Task: estimate the r2SCAN result for ordered Sn₁.₅Ge₀.₅C(112̄0) surface (P3m1) (7.6 Å thick film).
Answer: surface energy 0.88 J/m²

Task: estimate the vdW-DF-C09 result for hcp Y.
Answer: volume 31.0 Å³ per atom
As measured, it has a volume of 33.79 Å³/atom (diffraction).

Q: What does PBEsol give for PbZnPdRu (P4mm)?
A: The volume is 16.0 Å³ per atom.

Q: What does HSE06@PBE give for the (11-20) surface of HgZnS2 (R3m) (8.1 Å film)?
A: The theoretical smallest direct gap is 2.257 eV.

Task: estimate the AM05 result for a slab model of the (100) surface of ordered W₀.₅Mo₀.₅Si₂ (t_film ≈ 8 Å, surface ∥ parent {001}_tet).
Answer: density of states within about 0.2 eV of the Fermi level 0.521 states/eV per atom

Q: What does PBEsol+D3(BJ) give for KLiZnS2 (I-4m2)?
A: The theoretical band gap is 2.50 eV.

Q: What does PBE give for Al (Fm-3m)?
A: The Drude plasma energy (mean over directions) is 12.41 eV and the resistivity times mean free path, ρλ (mean over directions) is 5.056 10⁻¹⁶ Ω m².
Experiment gives it a plasma energy of 14.98 eV and a product of resistivity and mean free path of 7.6 10⁻¹⁶ Ω m² (single crystal, by Fuchs' model, residual resistivity against thickness).

Task: estimate the MACE-MPA-0 (machine-learned potential) result for PtPdCo2Si2Ge2 (Pm).
Answer: shear modulus (Hill average) 67.17 GPa, Young's modulus (Hill average) 176.9 GPa, highest zone-centre vibration of the computed cell 338.4 cm⁻¹ and energy of mixing from PtPdCo2Si4 and PtPdCo2Ge4 in the Pm structure 24.50 meV/atom

Q: What does PBE give for the (110) surface of B2 RuAl (Pm-3m) (10.5 Å film)?
A: The work function is 4.89 eV.

Task: estimate the LDA result for In3Al3SbP2As3 (P31m).
Answer: hole mass (harmonic mean over directions) 0.101 m_e

Task: estimate the r2SCAN+rVV10 result for Nb₂SeS₃Br₄ (Cm) (remark: doubtful: it includes the strain energy of another functional's geometry).
Answer: formation energy -1.11 eV per atom

Task: estimate the PET-OMAD-S (machine-learned potential) result for TaTiGe₂Si₂ (C2).
Answer: shear modulus (Hill average) 107.1 GPa, Young's modulus (Hill average) 259.3 GPa, Poisson's ratio (Hill average) 0.211, longitudinal speed of sound in a polycrystal 6.040 km/s, transverse speed of sound in a polycrystal 3.656 km/s and elastic Debye temperature 489.3 K